## Sr$_3$Co$_2$O$_5$ (space group C2/m)
r²SCAN+U results
cell volume per atom: 15.6 Å³ per atom

## BiTaS$_3$ (space group Pma2)
r²SCAN+rVV10 results
cell volume per atom: 21.4 Å³ per atom

## ZnPtO$_3$ (space group R$\bar{3}$)
r²SCAN+rVV10 results
cell volume per atom: 10.7 Å³ per atom

## Ti$_2$RePd (space group Fm$\bar{3}$m)
PBE results
cell volume per atom: 15.4 Å³ per atom

## NaCu$_3$HfSe$_4$ (space group P$\bar{4}$3m)
HSE06 results
cell volume per atom: 24.2 Å³ per atom

## Rb$_2$LiCoF$_6$ (space group P6$_3$mc)
r²SCAN+U results
cell volume per atom: 14.1 Å³ per atom

## MgMnS2 (space group C2/c)
r²SCAN results
cell volume per atom: 17.5 Å³ per atom

## Cr$_2$TeS$_2$ (space group P$\bar{1}$)
r²SCAN results
cell volume per atom: 20.3 Å³ per atom

## cubic Tl2AgGaF6 (space group Fm-3m)
r²SCAN results
cell volume per atom: 15.9 Å³ per atom

## MgZn3Te4 (space group I-42m)
r²SCAN+rVV10 results
cell volume per atom: 29.4 Å³ per atom

## SmMnCoSi2 (space group I-4m2)
PBEsol results
cell volume per atom: 15.2 Å³ per atom

## RhAsTe (space group Pmn2$_1$)
r²SCAN+rVV10 results
cell volume per atom: 20.4 Å³ per atom

## LiReO$_4$ (space group P$\bar{4}$3m)
PBE results
cell volume per atom: 14.0 Å³ per atom
measured: LiReO4 (P-1): volume 14.47 Å³/atom (diffraction)

## TlMn$_2$CrO$_6$ (space group Cmcm)
r²SCAN+rVV10 results
cell volume per atom: 13.9 Å³ per atom

## SiHBr$_3$·H$_2$O (space group P1)
rVV10 results
cell volume per atom: 20.3 Å³ per atom

## CaAc$_2$S$_4$ (space group Pbam)
r²SCAN results
cell volume per atom: 27.9 Å³ per atom

## xifengite (Fe$_5$Si$_3$)
PBE results
cell volume per atom: 11.4 Å³ per atom
measured: volume 11.58 Å³/atom (diffraction)

## ordered AgTe$_{0.5}$S$_{1.5}$ (space group P6$_3$cm)
r²SCAN+rVV10 results
cell volume per atom: 21.4 Å³ per atom
measured: AgTe0.5S1.5 (Cc): volume 22.90 Å³/atom (diffraction)

## MgThF6 (space group R-3)
r²SCAN results
cell volume per atom: 15.9 Å³ per atom

## Mn$_4$NBr$_5$ (space group P$\bar{3}$m1)
r²SCAN+U+rVV10 results
cell volume per atom: 22.4 Å³ per atom

## CuPt-ordered In$_{0.5}$Al$_{0.5}$P (space group R3m)
r²SCAN results
cell volume per atom: 23.0 Å³ per atom

## LuHfHO$_3$ (space group P2$_1$)
r²SCAN results
cell volume per atom: 11.9 Å³ per atom

## PbCrO$_4$ (space group I4$_1$/amd)
PBE results
cell volume per atom: 16.3 Å³ per atom
measured: PbCrO4 (P21/c): volume 14.67 Å³/atom (diffraction)

## AcPt$_2$Tl (space group Pmma)
r²SCAN results
cell volume per atom: 24.1 Å³ per atom

## TlPdCrF$_6$ (space group Pmmm)
r²SCAN+U results
cell volume per atom: 15.4 Å³ per atom

## Na$_2$CrCl$_4$ (space group P2$_1$/c)
r²SCAN+U+rVV10 results
cell volume per atom: 22.0 Å³ per atom
measured: volume 22.69 Å³/atom (diffraction)

## CsK2Lu3O6 (space group P-3m1)
HSE06 results
cell volume per atom: 16.1 Å³ per atom

## KPrPdO3 (space group C2/m)
PBE results
cell volume per atom: 16.4 Å³ per atom
measured: volume 15.59 Å³/atom (294 K, diffraction)

## ScI$_3$ (space group R$\bar{3}$)
r²SCAN+rVV10 results
cell volume per atom: 37.9 Å³ per atom

## Cu3Fe5S8 (space group Pmc21)
r²SCAN results
cell volume per atom: 18.3 Å³ per atom

## ordered Cd$_{0.5}$Zn$_{0.5}$Te (space group R3m)
rev-vdW-DF2 results
cell volume per atom: 32.0 Å³ per atom

## LuSF (space group P4/nmm)
r²SCAN results
cell volume per atom: 15.4 Å³ per atom
measured: LuSF (R-3m): volume 18.72 Å³/atom (diffraction)